DFT results

[DFT-r2SCAN] GaBP2 (P3m1): direction-averaged hole mass mh (harmonic mean) = 0.320 m₀
[vdW-DF-C09] trigonal Pt2Al3 (P-3m1), -1.5% biaxial strain in the (0001) plane: density of states within about 0.2 eV of the Fermi energy = 0.171 states/eV per atom, E(ε) − E(0) = 6.488 meV/atom, mean in-plane stress σ∥ (positive = tensile) = -4.244 GPa
[PET-OMAD-S (machine-learned potential)] lonsdaleite Ge, at 3 GPa: C44 = 36.10 GPa, Poisson's ratio (Voigt–Reuss–Hill average) = 0.273, polycrystalline P-wave velocity = 4.955 km/s, vt (polycrystal) = 2.770 km/s, Debye temperature derived from elastic moduli = 328.3 K; vs experimental value: Ge (Fd-3m) at ambient pressure: longitudinal speed of sound 5400 m/s (low frequency), transverse speed of sound 3.1 km/s (293 K), Debye temperature 375 K (0 K, from elastic constants); Ge (diamond cubic, Fd-3m) at ambient pressure: Poisson's ratio 0.278 (125 to 375 K)
[DFT-r2SCAN] cubic LiZnN (F-43m), at 10 GPa: mean atomic volume = 9.0 A^3/atom; vs experimental value: LiZnN (F-43m) at ambient pressure: volume 9.67 Å³/atom (diffraction)
[DFT-PBEsol] LiPbF3 (Pm-3m): ρ = 7.869 g/cc, mean nearest-neighbour distance = 2.086 angstrom, a = 3.853 angstrom, mean distance between the lead site and the 12 closest atoms = 2.725 angstrom
[DFT-PBEsol] zincblende MgTe: mean atomic volume = 33.4 A^3/atom; vs experimental value: MgTe (P63mc): volume 33.00 Å³/atom (diffraction)
[DFT-PBEsol] HInO2 (Pmn21): Voigt–Reuss–Hill shear modulus = 66.80 GPa, Hill-averaged Young's modulus = 172.4 GPa, Poisson's ratio (Voigt–Reuss–Hill average) = 0.291, polycrystalline P-wave velocity = 6.027 km/s, vt (polycrystal) = 3.274 km/s
[GFN1-xTB (tight binding)] cubic Al4AsP3 (P-43m): polycrystalline P-wave velocity = 6.615 km/s, vt (polycrystal) = 3.633 km/s, Debye temperature derived from elastic moduli = 434.2 K
[DFT-PBEsol] tetragonal Cd2SeS (P-4m2): bulk elastic modulus = 57 GPa
[DFT-PBEsol] trigonal AlAg (P3m1), on the lattice of AlCu (remark: doubtful): average Fermi velocity = 7.413 10⁵ m/s
[DFT-PBEsol] ZnTe, +0.8% biaxial strain in the (001) plane: mean atomic volume = 28.1 A^3/atom; vs experimental value: unstrained ZnTe (F-43m): volume 28.22 Å³/atom (diffraction)
[r²SCANh] cubic In3GaSb4 (P-43m) (remark: doubtful: it includes the strain energy of another functional's geometry): GaSb–InSb mixing energy (F-43m endmembers as reference) = 11.85 meV/atom
[DFT-HSE06] trigonal HfSiC2 (P3m1), on the lattice of TiSiC2: theoretical Eg (direct) = 1.994 eV
[DFT-r2SCAN] cubic AuSn2 (Fm-3m): density of states within about 0.2 eV of the Fermi energy = 0.499 states/eV per atom, average Fermi velocity = 10.21 10⁵ m/s, Drude plasma energy ħω_p averaged over directions = 7.791 eV, directionally averaged resistivity–mean free path product = 8.968 10⁻¹⁶ Ω m²
[rVV10] t-ZrO2, +3% biaxial strain in the (001) plane, other dimensions held: E(ε) − E(0) = 33.51 meV/atom, mean in-plane stress σ∥ (positive = tensile) = 14.55 GPa
[DFT-r2SCAN] TiCu2Al (P4mm): mean atomic volume = 13.6 A^3/atom; vs experimental value: TiCu2Al (Fm-3m): volume 13.66 Å³/atom (diffraction)